Calculations on FeSi-type ruthenium monosilicide (space group P2₁3, No. 198) (+1.5% biaxial strain in the (001) plane) with CHGNet 0.3.0 (machine-learned potential) (remark: without LO-TO splitting) yield a highest phonon wavenumber at q = 0 (without LO–TO splitting) of 190 cm^-1. Experimentally, unstrained SnSe2 (P-3m1) has a band gap of 1.31 eV (indirect absorption edge at 5-300 K). With PBE+D3(BJ), we obtain for 1T-tin diselenide (space group P3̄m1, No. 164) (-1.5% uniaxial strain along [1-100]) a computed band gap of 0.28 eV. In experiments on unstrained BN (h-BN, P63/mmc), the band gap is 5.97 eV (approximate). Calculations on hexagonal boron nitride (+2% uniaxial strain along [11-20], other dimensions held) with HSE06@PBE yield a computed band gap of 4.73 eV. Calculations on orthorhombic N₂VW (space group Imm2, No. 44) with MACE-MPA-0 (machine-learned potential) yield a mean atomic volume of 9.4 Å3/atom. With LDA, we obtain for hexagonal BiS₄V (space group P6̄m2, No. 187) a magnetic moment of 0.10 μB per atom. With SevenNet-l3i5 (machine-learned potential), we obtain for rhombohedral Li₈MnO₆ (space group R3̄, No. 148) (at 2.5 GPa) a mean atomic volume of 8.1 Å3/atom. Experiment gives KCo2In9 (P6/mmm) at ambient pressure a volume of 23.63 Å³/atom (293 K, diffraction). With vdW-DF, we obtain for KCo2In9 (space group P6/mmm) (at 1 GPa) a mean atomic volume of 25.5 Å3/atom. With PBEsol, we obtain for orthorhombic BFeNi (space group Ima2, No. 46) (+3.6% biaxial strain in the (001) plane) (remark: doubtful) an energy difference ΔE with respect to the unstrained lattice of 25.40 meV per atom. With CHGNet 0.3.0 (machine-learned potential), we obtain for orthorhombic ordered Ga₀.₅Al₀.₅N (space group Pmc2₁, No. 26) (-3% uniaxial strain along [010]) an energy difference ΔE with respect to the unstrained lattice of 5.854 meV per atom and an axial stress under uniaxial loading (tensile positive) of -5.351 GPa. Calculations on a 2D form of ordered GeSe₀.₅Te₀.₅ (+2% biaxial strain in its plane) with r²SCAN yield an electron effective mass m* of 0.21 m₀. Calculations on orthorhombic CdHgSe₃Zn (space group Imm2, No. 44) (-2.25% uniaxial strain along [100]) with Stillinger-Weber (force field) yield a mean atomic volume of 25.8 Å3/atom. With PBEsol, we obtain for HfN (space group P63/mmc) (+2.4% uniaxial strain along [0001]) an electronic density of states near the Fermi level (within about 0.2 eV) of 0.278 states/eV per atom, an energy difference ΔE with respect to the unstrained lattice of 10.36 meV per atom and an axial stress under uniaxial loading (tensile positive) of 11.91 GPa. In experiments on RbCl (Fm-3m), the volume is 35.63 Å³/atom (diffraction). Calculations on rocksalt rubidium chloride (space group Fm3̄m, No. 225) with SevenNet-0 (machine-learned potential) yield a mean atomic volume of 37.8 Å3/atom. Experimentally, Y2O3 (Ia-3) has a band gap of 5.6 eV (approximate value). With r2SCAN+rVV10, we obtain for A-type Y2O3 (space group P-3m1) a computed band gap of 4.69 eV. With MS2, we obtain for tetragonal Co₃Fe₂Pd₃ (space group P4mm, No. 99) (on the lattice of Fe2Co3Ni3) a magnetic moment of 1.44 μB per atom. Experiment gives ZnSe (F-43m) a band gap of 2.82 eV. Calculations on ZnSe (space group P63mc) with HSE06@PBE yield a computed band gap of 2.38 eV. With MACE-MPA-0 (machine-learned potential), we obtain for MoRe3 (space group I4/mmm) a mean atomic volume of 15.4 Å3/atom. With r²SCAN, we obtain for cubic Fe₆HgO₈ (space group Fm3̄m, No. 225) a largest single-site spin moment (m_max) of 3.450 Bohr magnetons. Calculations on rhombohedral CGe₄Si₃Sn₂ (space group R3m, No. 160) with GFN1-xTB (tight binding) yield a compression modulus of 82 GPa. Calculations on LiVSe2 (space group R-3m) with r²SCAN yield a magnetic moment of 0.50 μB per atom. Calculations on trigonal BaMg₂P₂ (space group P3̄m1, No. 164) (+2.25% biaxial strain in the (0001) plane, other dimensions held) with GW (G0W0 from PBEsol) yield a computed Eg^dir of 2.592 eV. With PET-MAD-S 1.6 (machine-learned potential), we obtain for Ta3W4 (space group R3) (+1.5% shear strain between [1-100] and [11-20]) an energy difference ΔE with respect to the unstrained lattice of 0.930 meV per atom and a shear stress σs of 1.251 GPa. With MACE-MPA-0+D3(BJ) (machine-learned potential), we obtain for rhombohedral AsBiSTe₂ (space group R3m, No. 160) a stiffness matrix element C44 of 10.78 GPa and a polycrystalline Poisson's ratio ν (Hill average) of 0.206. Calculations on Cr2ZrCN2 (space group I4mm) (-3.6% biaxial strain in the (001) plane, other dimensions held) with r²SCAN yield a computed band gap of 0.00 eV. Experimentally, NiTi (B2, Pm-3m) has a formation enthalpy of -68 kJ/mol. Calculations on NiTi martensite with PBEsol yield a heat of formation of -0.41 eV atom⁻¹. With PBEsol, we obtain for rhombohedral ordered Sn₀.₁₂₅Si₀.₃₇₅Ge₀.₅ (space group R3m, No. 160) (-3.6% biaxial strain in the (10-10) plane, other dimensions held) a computed band gap of 0.00 eV. Calculations on tetragonal Bi₂ClO₄Y (space group P4/mmm, No. 123) (+2.25% uniaxial strain along [001]) with LDA yield an electron effective mass m* of 0.27 m₀. With revTPSS, we obtain for rhombohedral ordered Mg₀.₆Zn₀.₄S₀.₆Se₀.₄ (space group R3m, No. 160) a directional harmonic mean hole mass ⟨1/mh*⟩⁻¹ of 0.450 m₀. With optB88-vdW, we obtain for tetragonal AlNNb (space group P4/nmm, No. 129) an electronic density of states near the Fermi level (within about 0.2 eV) of 0.381 states/eV per atom. With MACE-MPA-0 (machine-learned potential), we obtain for orthorhombic CdOSeZn (space group I2₁2₁2₁, No. 24) a lowest zone-centre optic mode frequency (negative when imaginary) of 56.74 cm^-1. Calculations on trigonal ordered In₀.₅Ga₀.₅N (space group P3m1, No. 156) (+1.2% shear strain between [0001] and [1-100]) with PET-OMat-S+D3(BJ) (machine-learned potential) yield a lowest zone-centre optic mode frequency (negative when imaginary) of 108.0 cm^-1. In the lab, unstrained SiC (3C, F-43m) shows a smallest direct gap of 6.0 eV (298 K). Calculations on 10H-silicon carbide (space group P3m1, No. 156) (+3.6% biaxial strain in the (0001) plane) with PBE yield a computed Eg^dir of 3.028 eV.